DFT results

When 211 MAX phase AlV2C is calculated with DFT-PBEsol, the lattice parameter a is 2.880 Å, the cell parameter along the c axis is 13.03 Å, the calculated density is 4.999 g cm⁻³, the mean nearest-neighbour distance is 2.178 Å and the minimum atomic pair distance r_min is 1.999 Å. Measurements on it find a = 2.918 Å (powder, X-ray diffraction) and a density of 4.81 g/cm³ (polycrystal).